With DFT (PBE), we obtain for the HfTi4N5(001) surface (space group I4/m) (4.3 Å thick film) a theoretical band-gap energy of 0.0 eV.
Calculations on the MnFeNi(110) surface (space group I4mm) (6.9 Å thick film) with r²SCAN+rVV10 (remark: not the ground state; doubtful) yield a vacuum work function of 4.5 eV.
Calculations on the (010) surface of InTe (space group C2/m) (8.9 Å film) with DFT (PBEsol) yield a specific surface energy of 0.3 J/m2.
Calculations on the ScVGe4(110) surface (space group F222) (4.3 Å thick film) with DFT (PBEsol) yield a density of states N(E) averaged over approximately EF ± 0.2 eV of 0.633 states/eV per atom.
With DFT (PBE), we obtain for the (11-20) surface of Al3P2As (space group P3m1) (9.8 Å film) an E_vac − E_CBM of 4.7 eV.
With DFT (PBE), we obtain for the Si6C3SnGe2(010) surface (space group Cm) (10.8 Å thick film) a specific surface energy of 1.2 J/m2.
Calculations on the SrNi2Ge2(101) surface (space group I4/mmm) (11.5 Å thick film) with optB88-vdW yield a vacuum work function of 4.5 eV.
Calculations on the (11-20) surface of AgCoO2 (space group R-3m) (7.1 Å film) with DFT (PBEsol) yield a mean nearest-neighbour distance of 1.905 Å, a z_max − z_min of the slab's atomic positions of 5.598 Å and a shortest interatomic distance of 1.820 Å.
Calculations on the HfSnO4(100) surface (space group Cmmm) (13.4 Å thick film) with HSE06@PBE yield a theoretical band-gap energy of 3.2 eV.
Calculations on a two-dimensional structure of brucite-type CdH2O2 (2 layers thick) with rev-vdW-DF2 (remark: doubtful) yield a reciprocal of the direction-averaged inverse hole effective mass of 1.149 m₀.
With optB88-vdW, we obtain for InGaS2 (space group P63mc) (remark: doubtful: it includes the strain energy of another functional's geometry) a ΔEf of -0.7 eV/atom.
With SevenNet-0 (machine-learned potential), we obtain for the SnO2(0001) surface (space group P3121) (10.6 Å thick film) a specific surface energy of 0.5 J/m2.
Calculations on a two-dimensional structure of Sn3S5Se (space group R3) (2 layers thick) with PBE+D3(BJ) yield a theoretical min. direct gap of 1.364 eV.
Calculations on the point defect Sn_{Sb} (site 2 of 3) in a sheet of ScSb3Se2Te4 (1/6 substitution) with WC (remark: doubtful) yield a vacuum work function of 4.9 eV.
With DFT (PBEsol), we obtain for Sb substituting for Mg in MgLu2S4 (space group I41/amd) (1 in 4) (remark: doubtful) a total spin magnetic moment of the cell of 0.364 μB and a largest atomic spin magnetic moment of 0.062 μB.
With r2SCAN meta-GGA, we obtain for the Pb6SeTe5(10-10) surface (space group P-3m1) (7.8 Å thick film) an ionisation energy of 4.9 eV.
With DFT (PBEsol), we obtain for the SnGeSeTe(11-20) surface (space group R3m) (6.3 Å thick film) an ionisation energy of 4.6 eV.
With HSE06 hybrid DFT, we obtain for GeBi2Te4 (space group R3m) (remark: doubtful: the step to a band edge, which was taken from another method's bands, may not hold here) a theoretical min. direct gap of 0.440 eV. Experiment gives GeBi2Te4 (alloy, R-3m) a band gap of 0.18 eV (10 K, photon-energy-dependent ARPES).
Calculations on Ga3Al2As4P (space group Cm) with PBE+D3(BJ) yield a ΔEf of -0.4 eV/atom.
Calculations on SnPbSi2CGe3 (space group Pm) with MACE-MPA-0 (machine-learned potential) yield a bulk modulus K of 62 GPa.
With PBE+D3(BJ), we obtain for Se substituting for As (site 1 of 2) in In2AsSb (space group R3m) (12.5% Se) a theoretical electronic gap between occupied and empty levels of 0.000 eV.
Calculations on GaAl3Sb2As2 (space group Amm2) with DFT (PBEsol) yield an empirically estimated Vickers hardness of 5.095 GPa, a polycrystalline P-wave velocity of 4.931 km s⁻¹, a transverse elastic wave velocity in the polycrystal of 2.782 km s⁻¹ and a Debye temperature from elastic constants of 311.4 K.
Calculations on a neutral Mg vacancy in MgCNi3 (space group Pm-3m) (35-atom cell) with DFT (PBE) yield an average outward relaxation of the first-neighbor shell around the defect of -0.067 Å and a maximum change in position of a host atom of 0.074 Å.
Calculations on the point defect F_{H} in AcH2 (space group Fm-3m) (1/32 substitution) with r2SCAN meta-GGA yield a density of states N(E) averaged over approximately EF ± 0.4 eV of 0.280 states/eV per atom.